DFT results

HSEsol run on V₂MnCoAs₂ in R3m finished: theoretical Eg (direct) = 1.124 eV
PBE run on ScPb2NbO6 in Pmm2, -4.5% biaxial strain in the (010) plane finished: theoretical Eg (direct) = 2.498 eV [experiment: unstrained ScPb2NbO6 (alloy, Pm-3m): band gap 3.2 eV (optical absorption edge)]
WC run on ordered Ge₀.₅Sn₀.₅O₂ in P6₃ finished: theoretical Eg (direct) = 2.579 eV
PBE+D4 run on InB2N3 in Cmc21, -0.75% biaxial strain in the (100) plane finished: theoretical Eg (direct) = 1.121 eV
B3LYP run on ordered AlP₀.₇₅As₀.₂₅ in Amm2, on the lattice of Al4P3Sb finished: theoretical Eg (direct) = 3.067 eV
HSE06 run on HgZnSSe in P3m1 finished: theoretical Eg (direct) = 0.851 eV
PBEsol run on ordered Mg₀.₄Cd₀.₆Te in R3m, +2% uniaxial strain along [0001], other dimensions held finished: theoretical Eg (direct) = 1.026 eV [experiment: Mg0.4Cd0.6Te (alloy, F-43m): band gap 2.35 eV (film, 5 K)]
r²SCAN run on ordered Si₀.₈₇₅Ge₀.₁₂₅ in P-43m finished: theoretical Eg (direct) = 0.590 eV
PBE run on frohbergite (FeTe₂) (remark: doubtful: the gap is so narrow that the bands may be crossed or inverted) finished: theoretical Eg (direct) = 0.601 eV
PBEsol0 run on h-ScN, -3% uniaxial strain along [0001], other dimensions held finished: theoretical Eg (direct) = 2.873 eV [experiment: unstrained ScN (rock-salt, Fm-3m): smallest direct gap 2.1 eV]
PBE run on zinc-blende AlAs, +4.5% shear strain between [001] and [110] finished: theoretical Eg (direct) = 1.534 eV [experiment: unstrained AlAs (F-43m): smallest direct gap 3.02 eV (298 K, at zone centre)]
PBE run on cubic diamond (C) finished: theoretical Eg (direct) = 5.668 eV [experiment: smallest direct gap 7.3 eV (ultraviolet reflectance with Kramers-Kronig analysis)]